Compound; Space group; System; Method; Remark; Calculated energy band gap [eV]; experiment
delafossite CuInO2; R-3m; -2% uniaxial strain along [0001]; DFT-HSE06; -; 1.63; -
InSc5N6; Cm; on the lattice of InGa5N6; WC; doubtful: a control may not isolate what it is meant to, or may not be quite as described; 0.30; -
rock-salt strontium oxide; Fm-3m; -; HSE06@PBE; -; 5.00; band gap = 6.1 eV (rocksalt, powder, O K-edge XES and XAS)
tetragonal CuNiCo; I4mm; +2% biaxial strain in (100), no Poisson relaxation; DFT-PBEsol; -; 0.00; -
trigonal YScO3; P3m1; -; GW (G₀W₀@PBE); -; 5.66; YScO3 (phase not stated): band gap = 5.8 eV (film, co-sputtered on Ge)
tetragonal cadmium diarsenide; I4122; -; DFT-PBE; -; 0.21; band gap = 1.0 eV (tetragonal)
wurtzite magnesium telluride; -; Cmc21 symmetry before relaxation; HSE06@PBE; -; 3.28; band gap = 3.49 eV (β, wurtzite, direct)
SnAs2Se4; -; sheet, on the lattice of SnSc2Se4; rev-vdW-DF2; -; 0.32; -
orthorhombic NiNa2O2; Immm; uniaxial ε_[100] = +3%, ε⊥ = 0; DFT-PBEsol; -; 0.49; -
trigonal TaTiHfN3; P-3m1; P-3m1 ordering, 0% unlike pairs; optB88-vdW; -; 0.00; -
ε-iron monosilicide; -; -; GW (G₀W₀@PBE); -; 0.28; band gap = 0.07 eV (cubic B20, single crystal, infrared reflectivity)
NaNbOH3; P-1; at 9 GPa; DFT-PBE; -; 0.00; -